Computed values

CuLiKF6 (C2/m, no. 12) | HSE06 | computed smallest valence-to-conduction band separation at the same k-point 1.06 eV
C18H26CuN4O8S2 (P-1, no. 2) | HSE06 | computed smallest valence-to-conduction band separation at the same k-point 3.32 eV
CrZnTlF6 (P312, no. 149) | HSE06 | computed smallest valence-to-conduction band separation at the same k-point 5.36 eV | computed electronic band gap E_g with SOC included 5.12 eV
Na6Fe2C4O16S (Fddd, no. 70) | HSE06 | computed smallest valence-to-conduction band separation at the same k-point 4.13 eV
chalcopyrite GaAgS2 (I-42d, no. 122) | HSE06 | computed smallest valence-to-conduction band separation at the same k-point 2.25 eV | computed electronic band gap E_g with SOC included 2.24 eV; vs experiment: band gap = 2.7 eV (chalcopyrite, 298 K), band gap = 2.73 eV (chalcopyrite, 300 K)
Sc2CaS4 (Cmcm, no. 63) | HSE06 | computed smallest valence-to-conduction band separation at the same k-point 2.25 eV | computed electronic band gap E_g with SOC included 1.75 eV
VAs3O9 (Cc, no. 9) | HSE06 | computed smallest valence-to-conduction band separation at the same k-point 3.43 eV
Tc2ScO8Cl (P-3m1, no. 164) | HSE06 | computed smallest valence-to-conduction band separation at the same k-point 3.18 eV | computed electronic band gap E_g with SOC included 2.81 eV
SnK2Br4 (P2_12_12, no. 18) | HSE06 | computed smallest valence-to-conduction band separation at the same k-point 3.56 eV | computed electronic band gap E_g with SOC included 2.98 eV | computed spin-orbit-corrected direct band-gap energy 3.47 eV
Sr8P5H (I-4) | HSE06 | computed smallest valence-to-conduction band separation at the same k-point 2.39 eV | computed electronic band gap E_g with SOC included 2.17 eV
CaNi2O5 (Pmmn, no. 59) | HSE06 | computed smallest valence-to-conduction band separation at the same k-point 1.84 eV
Y2NaSbO6 (R3, no. 146) | HSE06 | computed smallest valence-to-conduction band separation at the same k-point 5.41 eV | computed electronic band gap E_g with SOC included 5.16 eV | computed spin-orbit-corrected direct band-gap energy 5.39 eV
SnNpKBr6 (P-31c, no. 163) | r2SCAN+U | computed smallest valence-to-conduction band separation at the same k-point 2.82 eV | computed electronic band gap E_g with SOC included 2.78 eV
ZnBiAgF6 (P-31c, no. 163) | r2SCAN | computed smallest valence-to-conduction band separation at the same k-point 3.19 eV | computed electronic band gap E_g with SOC included 2.73 eV
BiZn2K2Sb (P-6m2, no. 187) | HSE06 | computed smallest valence-to-conduction band separation at the same k-point 0.40 eV | computed electronic band gap E_g with SOC included 0.11 eV | computed spin-orbit-corrected direct band-gap energy 0.11 eV
(NH4)2C4O4 (P2_1/c, no. 14) | HSE06 | computed smallest valence-to-conduction band separation at the same k-point 4.31 eV | computed electronic band gap E_g with SOC included 4.19 eV
Bi3InSe6 (R3m) | HSE06 | computed smallest valence-to-conduction band separation at the same k-point 0.98 eV | computed electronic band gap E_g with SOC included 0.31 eV | computed spin-orbit-corrected direct band-gap energy 0.31 eV; vs experiment: Bi1.5In0.5Se3 (alloy, R-3m): band gap = 0.6 eV (film, optical)
VNiSbO6 (P-31c, no. 163) | HSE06 | computed smallest valence-to-conduction band separation at the same k-point 2.54 eV | computed electronic band gap E_g with SOC included 2.54 eV
YbCs2BrCl3 (I4mm, no. 107) | HSE06 | computed smallest valence-to-conduction band separation at the same k-point 2.89 eV | computed electronic band gap E_g with SOC included 2.26 eV | computed spin-orbit-corrected direct band-gap energy 2.26 eV
Sr10P6O24S (P-3, no. 147) | HSE06 | computed smallest valence-to-conduction band separation at the same k-point 4.71 eV | computed electronic band gap E_g with SOC included 4.70 eV
UPd3Cs2Se6 (Fmmm, no. 69) | HSE06 | computed smallest valence-to-conduction band separation at the same k-point 1.67 eV
GaInTl2Br4 (P2/m, no. 10) | HSE06 | computed smallest valence-to-conduction band separation at the same k-point 1.85 eV | computed electronic band gap E_g with SOC included 1.73 eV | computed spin-orbit-corrected direct band-gap energy 1.73 eV
C10H14Cl2N10O (P2/c, no. 13) | r2SCAN+rVV10 | computed smallest valence-to-conduction band separation at the same k-point 3.68 eV
CrScO4 (C222_1, no. 20) | HSE06 | computed smallest valence-to-conduction band separation at the same k-point 1.91 eV
InBO2 (P4_1, no. 76) | r2SCAN | computed smallest valence-to-conduction band separation at the same k-point 1.76 eV
C14H20N6NiS4 (P-1) | HSE06 | computed smallest valence-to-conduction band separation at the same k-point 2.22 eV | computed electronic band gap E_g with SOC included 2.09 eV
Na2RbI3 (Immm, no. 71) | r2SCAN+rVV10 | computed smallest valence-to-conduction band separation at the same k-point 3.97 eV | computed electronic band gap E_g with SOC included 3.81 eV
In2AgTe3At (Cm, no. 8) | r2SCAN+rVV10 | computed smallest valence-to-conduction band separation at the same k-point 0.67 eV | computed electronic band gap E_g with SOC included 0.51 eV | computed spin-orbit-corrected direct band-gap energy 0.51 eV
Ba3P2S8 (R-3m, no. 166) | r2SCAN+rVV10 | computed smallest valence-to-conduction band separation at the same k-point 2.06 eV
C13H20O5 (P21) | HSE06 | computed smallest valence-to-conduction band separation at the same k-point 6.42 eV | computed electronic band gap E_g with SOC included 6.39 eV
C4H4Li2O6 (P21/c) | HSE06 | computed smallest valence-to-conduction band separation at the same k-point 5.71 eV | computed electronic band gap E_g with SOC included 5.71 eV
C10H16Cl2N2O4 (P2_1/c, no. 14) | HSE06 | computed smallest valence-to-conduction band separation at the same k-point 2.53 eV | computed electronic band gap E_g with SOC included 2.52 eV